Task: estimate the DFT-PBEsol result for Ag2Al2SeS3 (C2).
Answer: atomic volume 21.5 Å³ per atom

Q: What does PBEsol+DMFT give for Cu8 Sc2 Ti1 Zr1 (I4/mmm)?
A: The highest long-lived on-site d-electron moment in the paramagnetic (PM) phase is 0.564 μ_B, the instantaneous d-shell moment (maximum over sites) is 1.712 μ_B and the m*/m_band is 1.349.

Task: estimate the PET-MAD-S 1.6 (machine-learned potential) result for CaPbF6 (R-3).
Answer: shear modulus (VRH average) 10.00 GPa, Hill Young's modulus EH 20.37 GPa, C11 18.99 GPa, C12 -9.47 GPa, C13 10.68 GPa and C33 37.42 GPa

Q: What does OFR2 give for Ga2 Ni1 S4 (C2/m) (uniaxial [010] strain of -1.5%)?
A: The maximum local spin moment is 1.265 μ_B.

Task: estimate the DFT (LDA) result for Pb1 Se1 (P4/nmm).
Answer: atomic volume 26.1 Å³ per atom
When Pb1 Se1 (Fm-3m) is measured, the volume is 28.45 Å³/atom (120 K, diffraction).

Q: What does PET-OMat-S (machine-learned potential) give for InGa2Al2As5 (R3m)?
A: The shear modulus (VRH average) is 34.73 GPa, the Hill Young's modulus EH is 87.19 GPa, the C11 is 110.8 GPa, the C12 is 36.37 GPa, the C13 is 29.41 GPa and the C33 is 122.5 GPa.

Task: estimate the DFT-HSE06 result for TaZrCGe (P-6m2) (on the lattice of HfZrCGe).
Answer: calculated energy gap 0.00 eV

Q: What does DFT-PBEsol give for Br1 Cl4 I1 Rb2 Se1 (I4mm) ((110) in-plane biaxial strain of +1.2%)?
A: The mean electronic dielectric constant ε∞ is 4.190 and the mean long-wavelength refractive index is 2.047.

Q: What does HISS+SOC give for BaPdSi3 (I4mm)?
A: The density of states N(E) averaged over approximately EF ± 0.2 eV is 0.305 states/eV per atom.

Task: estimate the DFT-PBEsol result for TiZrTaS6 (P3m1) (remark: doubtful: it includes the strain energy of another functional's geometry).
Answer: formation energy per atom -1.36 eV per atom

Task: estimate the rVV10 result for NaCd2GaS4 (I-42m) (remark: doubtful: it includes the strain energy of another functional's geometry).
Answer: formation energy per atom -0.89 eV per atom

Task: estimate the DFT (LDA) result for Ba1 Ni1 Zn1 (P-6m2).
Answer: density of states N(E) averaged over approximately EF ± 0.2 eV 0.484 states/eV per atom and mean carrier speed at the Fermi energy 4.514 10⁵ m/s

Task: estimate the AM05 result for Cs1 Li1 O4 Se1 (F-43m).
Answer: lowest Γ-point phonon frequency excluding acoustic modes (imaginary reported as negative) -76.30 1/cm, mean electronic dielectric constant ε∞ 2.388, mean long-wavelength refractive index 1.545 and birefringence (ne − no) 0.000

Q: What does DFT-PBEsol give for O1 Ra3 S5 Sr3 (Cm)?
A: The aggregate compressional wave velocity VP is 3.356 km/s, the vt (polycrystal) is 1.994 km/s and the ΘD (elastic) is 215.0 K.

Task: estimate the DFT-HSE06 result for In2Ga3P2As3 (R3m) (remark: doubtful: it includes the strain energy of another functional's geometry).
Answer: formation energy per atom -0.39 eV per atom

Q: What does WC give for C1 Rb1 (Immm)?
A: The atomic volume is 29.3 Å³ per atom.

Q: What does rVV10 give for Ir3P3I5Cl (P31m)?
A: The shear modulus (VRH average) is 18.84 GPa, the Hill Young's modulus EH is 49.50 GPa, the C11 is 108.5 GPa, the C12 is 34.68 GPa, the C13 is 21.31 GPa and the C33 is 54.18 GPa.

Task: estimate the DFT-HSE06 result for Ag2 Ba1 Mg1 O8 V2 (P-3) (uniaxial [1-100] strain of +0.75%).
Answer: atomic volume 13.7 Å³ per atom

Task: estimate the DFT-r2SCAN result for AgTaO3 (C2/m) (-1.6% biaxial strain in the (010) plane).
Answer: lowest Γ-point phonon frequency excluding acoustic modes (imaginary reported as negative) 32.34 1/cm, mean electronic dielectric constant ε∞ 4.735 and mean long-wavelength refractive index 2.176

Q: What does WC give for Ge2 Pb3 Si3 (Pmm2) (remark: doubtful: it includes the strain energy of another functional's geometry)?
A: The formation energy per atom is 0.30 eV per atom.

Q: What does DFT-HSE06 give for NbW3 (P42/mmc)?
A: The formation energy per atom is 0.09 eV per atom.

Q: What does TASK give for As1 B2 K6 Sb3 (P1)?
A: The electron effective mass is 1.02 m_e.

Task: estimate the WC result for Cl1 I2 Li3 (Imm2) ((001) in-plane biaxial strain of +0.75%).
Answer: calculated energy gap 4.20 eV

Q: What does DFT-r2SCAN give for Cu3 Li1 Ni8 (P-3m1)?
A: The formation energy per atom is 0.03 eV per atom.